1. monoclinic indium gallium oxide (InGaO3) [C2/m]: PBEsol CBM effective mass 0.18 m_e
2. Cd4S3Se [P3m1]: PBE CBM effective mass 0.10 m_e
3. orthorhombic GePN3 [Amm2]: PBE+D3(BJ) CBM effective mass 0.44 m_e
4. Ga2ScAlO6 [P1], +0.5% biaxial strain in the (100) plane: LDA CBM effective mass 0.35 m_e
5. tetragonal lithium indium telluride (LiInTe2) [P-4m2]: MS2 CBM effective mass 0.16 m_e
6. tetragonal strontium zirconium tin oxide (Sr2ZrSnO6) [I4/m]: PBEsol CBM effective mass 0.51 m_e
7. In3AlGa2P6 [P31m]: optB86b-vdW CBM effective mass 0.13 m_e
8. TaVO5 [P21/m], at 3 GPa: r²SCAN+rVV10 (remark: doubtful) CBM effective mass 3.51 m_e
9. orthorhombic GeSi3O8 [Cmmm], (001)-plane biaxial strain: +0.8%: TPSS CBM effective mass 0.40 m_e
10. Si [C2/m], +2.4% uniaxial strain along [100]: optB88-vdW (remark: doubtful) CBM effective mass 0.30 m_e [expt.: unstrained Si (Fd-3m): electron mass = 0.26 mₑ (a conductivity mass)]
11. cubic tin nitride (Sn3N4) [I-43d]: WC (remark: doubtful: the gap is so narrow that the bands may be inverted) CBM effective mass 0.09 m_e
12. trigonal magnesium zinc oxide (Mg2ZnO3) [P-3m1]: LDA CBM effective mass 0.30 m_e